Simulation summary

Within HSE, Sc2Zn (I4/mmm) (remark: doubtful: it includes the strain energy of another functional's geometry) is found to have a heat of formation of -0.24 eV per atom.

MgZn3Hg2S5Se (Cm, No. 8) was studied in PET-OMAD-S (machine-learned potential), where its volume equals 22.1 Å³ per atom.

B2 nickel monoaluminide (+2% uniaxial strain along [110]) was studied in optB88-vdW, where its volume equals 12.2 Å³ per atom. Measurements on unstrained NiAl (Pm-3m) find a volume of 11.96 Å³/atom (diffraction).

MgCuP (P4/nmm) was studied in r²SCAN, where its unit cell dimension a equals 3.827 Å, its c equals 6.131 Å, its density ρ equals 4.395 g cm⁻³, its ⟨dNN⟩ equals 2.486 Å and its average distance between P and its 9 nearest neighbours equals 2.596 Å.

Within r2SCAN+rVV10, B7AlN4P4 (P3m1) (remark: doubtful: it includes the strain energy of another functional's geometry) is found to have a heat of formation of -0.52 eV per atom.

ordered AlP0.25As0.75 (R3m, No. 160) (+2% biaxial strain in the (0001) plane) was studied in r²SCAN (remark: without LO-TO splitting), where its top zone-centre optical mode equals 436 cm-1.

In3BN2As2 (Cm, No. 8) (on the lattice of Ga3BN2As2) was studied in PET-MAD-S 1.6 (machine-learned potential), where its lowest ω_opt(Γ) (< 0 if imaginary) equals 47.40 cm-1.

zinc germanate (Zn2GeO4) (Imma, No. 74) was studied in LDA (remark: doubtful: it includes the strain energy of another functional's geometry), where its heat of formation equals -1.85 eV per atom.

GeSi5C6 (P3m1, No. 156) was studied in PET-OMat-S (machine-learned potential), where its heat of formation equals -0.15 eV per atom.

Within rev-vdW-DF2, Y3Cu2Al (P4/mmm, No. 123) is found to have a volume of 21.7 Å³ per atom.

BaSr3Hg4In4 (Pm, No. 6) was studied in GGA-PBEsol, where its lowest ω_opt(Γ) (< 0 if imaginary) equals 38.67 cm-1.

Within HSE, InGa4Al2As7 (R3m, No. 160) is found to have a calculated minimum direct energy gap of 1.164 eV.